Sc2CN (R-3m) by DFT-PBE => calculated electronic band gap 0.00 eV
rhombohedral Ag3Cu3Sn2 (#160) by revPBE => calculated electronic band gap 0.00 eV
trigonal Pb5C3Ge2 (#156), under 1.5 GPa by WC => calculated electronic band gap 0.00 eV
rhombohedral GaAl6N7 (#160) by AM05 => calculated electronic band gap 2.74 eV
orthorhombic InAlN2 (#26), +0.8% equibiaxial strain in (001) by DFT-PBE => calculated electronic band gap 1.24 eV; vs observed: Al0.5In0.5N (alloy, wurtzite, P63mc): optical gap = 2.56 eV (film, sputtered on sapphire, degenerate n-type 10^20-10^21 cm-3, Burstein-Moss shifted)
hexagonal HfRhGe (#189), -2% equibiaxial strain in (0001) by DFT-PBEsol => calculated electronic band gap 0.00 eV
rhombohedral WSSe (#160), under 1 GPa by GW (G0W0 from PBE) => calculated electronic band gap 1.10 eV; vs observed: WSSe (R3m): optical gap = 1.77 eV (film, 1 layer, 295 K, micro-photoluminescence peak)
monoclinic Cd2P2O7 (#12), at the lattice parameters of Cd2V2O7 by DFT-HSE06 => calculated electronic band gap 3.84 eV
trigonal AlBN2 (#156), -1% equibiaxial strain in (0001) by GW (G0W0 from PBE) => calculated electronic band gap 5.45 eV
rhombohedral SrTi2HfO6 (#155) by vdW-DF-cx => calculated electronic band gap 0.00 eV
orthorhombic SrH4O3 (#26), +0.8% equibiaxial strain in (100) by PBE+D3(BJ) => calculated electronic band gap 4.45 eV
monoclinic AgSO3 (#11) by LDA+U => calculated electronic band gap 1.28 eV
anatase TiO2, ε_[001] = -1%, uniaxial by revPBE => calculated electronic band gap 2.03 eV; vs observed: unstrained TiO2 (anatase, I41/amd): band gap = 3.2 eV
zinc-blende ZnSe (#216) by GW (G0W0 from PBE) => calculated electronic band gap 2.26 eV; vs observed: band gap = 2.6 eV (300 K)
tetragonal ZrO2 (#137) by DFT-PBE => calculated electronic band gap 4.05 eV; vs observed: band gap = 5.8 eV (tetragonal)
trigonal Ge2SbGaTe5 (#156), +1.5% (0001) biaxial strain, out-of-plane dimension fixed by rev-vdW-DF2 => calculated electronic band gap 0.00 eV